Calculated properties

SOGGA11-X predicts that CuCd2InSe4 in Cm (+2% biaxial strain in the (010) plane, other dimensions held) has a computed smallest direct gap of 2.330 eV. Experimentally, unstrained CuCd2InSe4 (alloy, F-43m) has a band gap of 1.05 eV. TPSSh predicts that InGa5P3As3 in P3m1 has a computed smallest direct gap of 0.962 eV. evGW@r²SCAN predicts that ordered As$_{2}$Se$_{1.5}$Te$_{1.5}$ in Cm, No. 8 (ε$_{biax}$ = -3% in the (100) plane, all other strains zero) has a computed smallest direct gap of 0.667 eV. DFT (LDA) gives ZnS in R3m a computed smallest direct gap of 2.461 eV. Experimentally, ZnS (β, F-43m) has a band gap of 3.6 eV (0 K).